DFT results

HSE06 gives HfAuCu (P4/nmm) a bulk modulus B of 147 GPa.
r²SCAN gives Ba4PBr5 (Immm) a static dielectric constant of 9.8.
HSE06 gives Ta4NiCo (I422) a volume per atom of 15.3 Å³/atom.
LDA predicts that MoPt2 (Immm) has a volume per atom of 14.6 Å³/atom. In experiments on it, the volume is 14.77 Å³/atom (diffraction).